Simulation summary

r²SCAN predicts that Ba2CaCuGa2F14 (C2/c) has a volume of 13.4 Å^3/atom.
r²SCAN predicts that KAu (Pm-3m) has a volume of 30.2 Å^3/atom.
r2SCAN+rVV10 predicts that Rb2Er2HfTe6 (C2/m) has a volume of 37.4 Å^3/atom.
r²SCAN gives La3TiO4Cl5 (Pnma) a volume of 19.4 Å^3/atom.
r²SCAN predicts that Y2MgNi2 (Cmmm) has a volume of 20.9 Å^3/atom.
r²SCAN gives Ti3TaMn4 (Pmmm) a volume of 13.8 Å^3/atom.
r²SCAN predicts that LaCo2In5 (Immm) has a volume of 21.8 Å^3/atom.
r²SCAN predicts that VFe2Pt3 (P4/mmm) has a volume of 13.9 Å^3/atom.
r²SCAN predicts that Sr2NiGa3 (Pmm2) has a volume of 24.4 Å^3/atom.
r2SCAN+U predicts that A-site-ordered BaNdMn2O6 has a volume of 11.8 Å^3/atom.
r²SCAN gives HfVCAs (P-3m1) a volume of 13.7 Å^3/atom.
r²SCAN predicts that HfZrP2 (P63mc) has a volume of 18.3 Å^3/atom.
r2SCAN+rVV10 gives C11H9NO2 (P-1) a volume of 9.2 Å^3/atom. Measurements on it find a volume of 9.81 Å³/atom (193 K, diffraction).
r2SCAN+rVV10 gives RbIn2PuBr6 (P1) a volume of 37.5 Å^3/atom.
r²SCAN gives CoRhTe6 (R-3) a volume of 24.2 Å^3/atom.
r²SCAN predicts that Ba3PuZr2O9 (P-3m1) has a volume of 15.6 Å^3/atom.
r²SCAN gives BaSr2Mg (P4mm) a volume of 49.4 Å^3/atom.
r²SCAN predicts that Y3Pt4Ge6 (P21/m) has a volume of 19.0 Å^3/atom.
r²SCAN predicts that LaPtF7 (P21/c) has a volume of 15.8 Å^3/atom.
r2SCAN+rVV10 predicts that Nb3SeIBr3Cl3 (P3m1) has a volume of 25.6 Å^3/atom.
r²SCAN gives Li4Pt2AlGe (P-4m2) a volume of 13.5 Å^3/atom.
r²SCAN predicts that RbCmP4O12 (C2/c) has a volume of 13.9 Å^3/atom.
r2SCAN+rVV10 gives EuPaAs2 (R-3m) a volume of 26.1 Å^3/atom.
r2SCAN+rVV10 gives Tl2BiGaO4 (Pmn21) a volume of 18.9 Å^3/atom.